Simulation summary

Ru2PtNi (P4mm) by DFT-PBEsol => formation energy from the elements 0.02 eV/atom
ScPt6Cu (P4/mmm) by DFT-PBEsol => ρ(300 K) 14.9 μΩ·cm
CaMgAu2Al (I-4m2) by DFT-HSE06 => computed electronic band gap 0.00 eV
ordered Rb2S0.5Se0.5 (P4/mmm), -0.5% biaxial strain in the (001) plane by DFT-PBEsol => average volume per atom 39.5 Å³/atom
wurtzite BeO, -0.75% uniaxial strain along [0001] by WC => computed electronic band gap 7.42 eV [expt.: unstrained BeO (wurtzite, P63mc): band gap 10.6 eV]
CoAs2 (P21/c), +0.5% uniaxial strain along [010] by PET-OMat-S (machine-learned potential) => average volume per atom 15.7 Å³/atom [expt.: unstrained CoAs2 (P21/c): volume 15.42 Å³/atom (diffraction)]
Mg3La3Zn2Al (P-62m) by MS0 => N(E) within ~0.2 eV of EF 0.711 states/eV per atom
Rb3Tl2InO6 (C2/m) by DFT (LDA) => effective mass of electrons 0.26 m₀
Mg3BN3 (P63/m) by DFT-HSE06 => computed lowest direct band-gap energy E_dir 3.807 eV
Sn3TaSe6Te2 (P2/m) by r²SCAN+rVV10 (remark: without LO-TO splitting) => highest-frequency Γ mode without LO–TO splitting 250 1/cm
FrRbLuInI6 (F-43m) by r²SCAN+D4 => average volume per atom 48.5 Å³/atom
CaIrRuSi2 (I-4m2) by DFT-r2SCAN => computed electronic band gap 0.00 eV